compound & symmetry & experiment & functional & result \\
\hline
K$_{2}$Ga$_{3}$ & I4/mmm & - & r²SCAN & energy of formation -0.24 eV/atom \\
calcite-type InBO3 & R-3c & - & r2SCAN+rVV10 & net moment 0.00 μB/atom \\
CaTaN$_{2}$ & R$\bar{3}$m & formation enthalpy = -643.7 kJ/mol (powder, high-temperature oxide melt drop solution calorimetry) & r²SCAN & energy of formation -1.43 eV/atom \\
Sc$_{6}$Te$_{2}$Se (100) & C2/m & - & r²SCAN & work function 3.69 eV \\